First-principles data

When Ca3GeO (Imma) is measured, the band gap is 0.8 eV (powder, diffuse reflectance). We ran HSE06 on cubic inverse perovskite Ca₃GeO and found that its calculated band gap is 0.49 eV. We ran HISS on Sc4GaN5 (Immm) (on the lattice of Sc4InN5) and found that its calculated band gap is 2.10 eV. When CuAu-ordered GaAlN2 (P-4m2) is calculated with DD-r²SCANH, the calculated band gap is 4.78 eV. When AlB₂PAs₂ (Imm2) (10 GPa) is calculated with r²SCAN50, the calculated band gap is 3.25 eV.